At the PET-OMat-S (machine-learned potential) level, MgZnPb in P63/mmc shows a lowest optical-branch frequency at the BZ center (negative for an imaginary mode) of 22.43 cm-1.
At the N12-SX level, BaZrSnO5 in C2/c shows an E_onset (α = 10 μm⁻¹) of 5.411 eV, a reflectance R at λ = 589 nm of 9.701 %, a n(589 nm) of 1.905, a k (589 nm) of 0.000, a n(193 nm) of 2.385 and a k (193 nm) of 0.384.
At the PET-OMat-S (machine-learned potential) level, Pb4Sn3Te7 in R3m (under biaxial strain of -1.2% in the (0001) plane) shows an atomic volume of 34.1 Å³/atom.
According to DFT (PBEsol), Ag3PO4 in Pnma has an atomic volume of 13.7 Å³/atom. In experiments on Ag3PO4 (P-43n), the volume is 13.68 Å³/atom (diffraction).
At the rVV10 level, NbMo2Se2Te4 in P3m1 shows an atomic volume of 25.9 Å³/atom.
At the DFT (PBEsol) level, Ti4CoAl3 in Cm (+1% biaxial (001) strain at constant perpendicular cell length) shows a calculated Eg of 0.00 eV.
At the BEEF-vdW level, thortveitite-type Sc2Ge2O7 in C2/m (pressurized to 3 GPa) shows a median optical excitation energy of 8.266 eV.
At the rMS-RPBEl level, Sr3PtAl2InSn2 in Amm2 shows a calculated Eg of 0.00 eV.
At the DFT (PBEsol) level, CsRb3Cu2Sn2 in Pm (under biaxial strain of +1% in the (010) plane) shows a density of states within about 0.2 eV of the Fermi energy of 0.713 states/eV per atom, a ΔE vs. the undeformed cell of 0.553 meV/atom and an average in-plane normal stress (+ tensile, − compressive) of 0.264 GPa.
At the OFR2 level, In2B2P3As in P3m1 shows a density of states within about 0.2 eV of the Fermi energy of 0.304 states/eV per atom.
According to MACE-MPA-0 (machine-learned potential), NaLiV2Se3S in C2/m (under biaxial strain of +3% in the (001) plane) has an atomic volume of 19.4 Å³/atom.
At the DFT (r2SCAN) level, TiVB2 in Pmc21 (pressurized to 5 GPa) shows a density of states within about 0.2 eV of the Fermi energy of 0.401 states/eV per atom.
According to AM05, alpha-quartz GeO2 in P3121 (-2% strain applied along the [0001] axis) (remark: doubtful) has a hole conductivity effective mass (directional harmonic mean) of 4.535 m0.
According to DFT (r2SCAN), Hf2Mn in C2/m (remark: doubtful: a missing or small moment may come from starting with too little spin, or none) has an atomic volume of 18.0 Å³/atom.
According to WC, Ti3AsO2 in P-3m1 (on the lattice of Ti3PO2) has a density of states within about 0.2 eV of the Fermi energy of 0.778 states/eV per atom.
According to hybrid DFT (HSE06), MnRu2As in P4/mmm (ferromagnetic alignment) has a density of states within about 0.4 eV of the Fermi energy of 0.397 states/eV per atom, a spin polarization ratio near the Fermi energy of 61.53 % and a highest spin moment of any atom of 3.868 μB.
According to WC, Co8Mn3FeGa4 in Pm-3m has a net magnetic moment μ of 1.08 Bohr magnetons per atom.
At the DFT (r2SCAN) level, Ta5Au3 in P4/mmm shows a density of states within about 0.2 eV of the Fermi energy of 0.575 states/eV per atom.
At the hybrid DFT (HSE06) level, ZnAl4As4S in R3m shows an atomic volume of 22.3 Å³/atom.
According to DFT (r2SCAN), In2PSb in P-4m2 (pressurized to 1.5 GPa) has a mean Fermi velocity ⟨vF⟩ of 10.36 10⁵ m/s.
At the DFT (r2SCAN) level, Mn3Co4Ga in P4/mmm shows a density of states within about 0.2 eV of the Fermi energy of 0.583 states/eV per atom, a spin polarization ratio near the Fermi energy of 86.00 % and a highest spin moment of any atom of 2.983 μB.
At the HSE06+D3(BJ) level, C10H4N4S4 in P21/c shows a calculated lowest direct band-gap energy E_dir of 2.248 eV. In experiments on it, the optical gap is 2.61 eV (powder, diffuse reflectance).
According to DFT (PBEsol), FeIr8 in I4/mmm (+2% biaxial strain in the (001) plane) has a calculated Eg of 0.00 eV.
According to DFT (r2SCAN), AgCuBi2O2Se2 in P-4m2 has an atomic volume of 18.3 Å³/atom.